First-principles data

Task: estimate the PBEsol result for Sr2RuGa (R3m) (remark: without LO-TO splitting).
Answer: highest optical phonon frequency at Γ 249 1/cm

Q: What does LDA give for Sc2AgGa (Fm-3m) (remark: without LO-TO splitting)?
A: The highest optical phonon frequency at Γ is 221 1/cm.

Q: What does PBEsol give for La4Pd3PtBi4 (P-43m) (remark: without LO-TO splitting)?
A: The highest optical phonon frequency at Γ is 147 1/cm.

Q: What does SevenNet-l3i5 (machine-learned potential) give for CoBi2O6 (P-31m) (+0.8% uniaxial strain along [0001]) (remark: without LO-TO splitting)?
A: The highest optical phonon frequency at Γ is 493 1/cm.

Q: What does PBEsol give for Hf3Co (P4/mmm) (remark: without LO-TO splitting)?
A: The highest optical phonon frequency at Γ is 147 1/cm.

Task: estimate the HSE06 result for SrGa2S2Se2 (Cccm) (remark: without LO-TO splitting).
Answer: highest optical phonon frequency at Γ 380 1/cm

Q: What does PBEsol give for OsSi2 (Fm-3m) (on the lattice of FeSi2) (remark: without LO-TO splitting)?
A: The highest optical phonon frequency at Γ is 427 1/cm.

Task: estimate the SevenNet-0 (machine-learned potential) result for Ta3Mo3Ge2Si (P-62m) (remark: without LO-TO splitting).
Answer: highest optical phonon frequency at Γ 334 1/cm

Task: estimate the r2SCAN result for ordered In0.25Ga0.5Al0.25P (R3m) (remark: without LO-TO splitting).
Answer: highest optical phonon frequency at Γ 452 1/cm

Q: What does PBEsol give for PbNb2O6 (C2/m) (remark: without LO-TO splitting)?
A: The highest optical phonon frequency at Γ is 817 1/cm.

Task: estimate the r2SCAN result for WAlSe4 (C2/m) (remark: without LO-TO splitting).
Answer: highest optical phonon frequency at Γ 332 1/cm

Task: estimate the rev-vdW-DF2 result for Ta5Hg (P4/mmm) (remark: without LO-TO splitting).
Answer: highest optical phonon frequency at Γ 153 1/cm

Q: What does vdW-DF-C09 give for Zr3Mg2 (R-3m) (remark: without LO-TO splitting)?
A: The highest optical phonon frequency at Γ is 311 1/cm.

Q: What does PET-OMat-S (machine-learned potential) give for PbZn4S3Se2 (C2/m) (remark: without LO-TO splitting)?
A: The highest optical phonon frequency at Γ is 289 1/cm.

Task: estimate the r2SCAN result for In2AlGa3P6 (P1) (remark: without LO-TO splitting).
Answer: highest optical phonon frequency at Γ 436 1/cm

In experiments on BN (F-43m), the highest zone-centre phonon is 1055 cm⁻¹ (zinc blende, UV Raman).
Q: What does LDA give for BN (F-43m) (remark: without LO-TO splitting)?
A: The highest optical phonon frequency at Γ is 1077 1/cm.